Calculated properties

r²SCAN gives orthorhombic CoPO4 in Cmcm a maximum magnetic moment on an individual atom of 2.92 Bohr magnetons, a saturation magnetic polarisation J_s of 0.00 T and an energy gain of the FM state over the most stable alternative spin configuration of -39 meV per magnetic atom. Experimentally, CoPO4 (Pnma) has an ordered moment of 3.1 μB (for Co, neutron powder diffraction).
HSE predicts that rhombohedral InBiO3 in R-3 has a calculated minimum direct band gap of 3.57 eV and a calculated fundamental gap including spin–orbit effects of 3.16 eV.
r²SCAN predicts that the cubic Zn3Sc3N (111) surface in Fd-3m has a surface formation energy of 1.52 J m-2.
the study of a defect (r2SCAN, against HSE06's band edges) predicts that Pb-site Tl (Tl_Pb) in orthorhombic UPbO4 in Pbcm has an E_f(defect) at E_F = (E_V + E_C)/2 for the most favorable chemical potentials of 0.39 eV.